Simulation summary

Q: What does r²SCAN+rVV10 give for BaTiO3 (space group Amm2)?
A: The theoretical density is 6.04 g/cc, the energy above the lowest-energy combination of other phases is -48 meV/atom and the cohesion energy is 6.63 eV/atom.
Measurements on BaTiO3 (phase not stated) find a density of 5.9 g/cm³ (described as isotropic).

Q: What does PET-MAD give for Sc2AlGe2 (space group P4/mbm) (temperature: 1600)?
A: The average coefficient of linear thermal expansion between 300 K and 1600 K from MD simulations using a universal machine-learning potential is 18.0 ×10⁻⁶ K⁻¹ and the thermal expansion anisotropy (max − min over the cell axes) from 300 K to 1600 K in MD with a universal interatomic potential is 16.2 ×10⁻⁶ K⁻¹.

Q: What does r2SCAN give for Cs2PdSb2 (space group Cmcm)?
A: The theoretical density is 5.11 g/cc, the energy above the lowest-energy combination of other phases is -47 meV/atom and the cohesion energy is 2.74 eV/atom.

Task: estimate the r2SCAN result for double perovskite Ba2CaWO6 (space group Fm-3m).
Answer: rigidity modulus 71 GPa and modulus of elasticity in tension 179 GPa

Task: estimate the r²SCAN+rVV10 result for LiYTe2 (space group I41/amd).
Answer: mean atomic volume 28.6 Å³ per atom

Task: estimate the DD-r²SCANH with spin-orbit coupling result for TlCl (space group Pm-3m).
Answer: calculated E_gap 3.03 eV
In the lab, it shows a band gap of 3.22 eV (indirect).

Q: What does the free ion's multiplets give for RbEuP2O7 (space group R3m)?
A: The effective paramagnetic moment μ_eff of the isolated f-electron ion at room temperature is 3.1 μB.

Task: estimate the r²SCAN+U result for Li2FeO3 (space group C2/m).
Answer: total magnetic moment per atom 0.33 μB/atom

Task: estimate the r2SCAN result for Rb2Sr(O2)2He (space group I-42d).
Answer: total magnetic moment per atom 0.00 μB/atom

Task: estimate the HSE06 result for RbY(SeO3)Cl2 (space group P-1).
Answer: calculated E_gap 5.94 eV

Q: What does r²SCAN+rVV10 give for CsKI2 (space group R-3m)?
A: The theoretical density is 3.58 g/cc, the energy above the lowest-energy combination of other phases is 28 meV/atom and the cohesion energy is 2.87 eV/atom.

Task: estimate the r2SCAN result for Fe7Rh2Pd3 (space group P-4m2).
Answer: theoretical density 9.59 g/cc, energy above the lowest-energy combination of other phases 70 meV/atom, cohesion energy 4.75 eV/atom and DOS at the Fermi level 0.48 per eV per atom

Task: estimate the r²SCAN+rVV10 result for Cs2CaHgBr6 (space group Fm-3m).
Answer: total magnetic moment per atom 0.00 μB/atom

Q: What does HSE06 give for CaWO4 (space group P2/c)?
A: The calculated E_gap is 4.97 eV.

Task: estimate the PBEsol+DMFT at 600 K, paramagnetic result for K2PbMnS4 (space group I222) (double counting: following, kelvin: 600).
Answer: paramagnetic bandgap Eg calculated with DMFT 0.0 eV, maximum persistent local magnetic moment along one axis in the paramagnetic state (DMFT) 3.5 μB and largest single-axis instantaneous local moment from dynamical mean-field theory 3.72 μB

Task: estimate the PBE result for FeSi (space group Pm-3m).
Answer: bulk modulus B0 238 GPa
In the lab, FeSi (Pm-3m) shows a bulk modulus of 225 GPa (powder, experimental equation of state to 67 GPa).

Task: estimate the r²SCAN+U result for CrRh2O4 (space group I4_1/amd).
Answer: theoretical density 6.92 g/cc

Q: What does r2SCAN give for Co3Sn2Ge (space group P6/mmm)?
A: The maximum local magnetic moment is 1.15 μB, the Js is 0.00 T, the magnitude of the spin polarization at the Fermi level is 0.0 % and the energy change from FM to the most stable non-FM ordering is -63 meV per magnetic atom.

Task: estimate the HSE06 result for K2Te (space group P6_3/mmc).
Answer: calculated minimum direct energy gap 2.24 eV

Q: What does r2SCAN give for (H3O)H2SO4(HSO4)·H2O (space group P1) (NM calculation)?
A: The theoretical density is 1.89 g/cc.

Task: estimate the PBE result for SmNi3Zn2 (space group P6/mmm).
Answer: theoretical density 8.35 g/cc and DOS at the Fermi level 0.55 per eV per atom

Q: What does r²SCANh give for MnTiI4 (space group P2/m)?
A: The band gap calculated with the r2SCANh hybrid functional is 1.95 eV and the Eg,dir − Eg (r2SCANh) is 0.20 eV.

Task: estimate the r2SCAN result for Rb3NaPd2H4 (space group P21/m).
Answer: ion-clamped dielectric constant (r²SCAN) 5.48

Q: What does r2SCAN give for YFe2O4 (space group R-3m)?
A: The formation energy per atom is -2.36 eV/atom.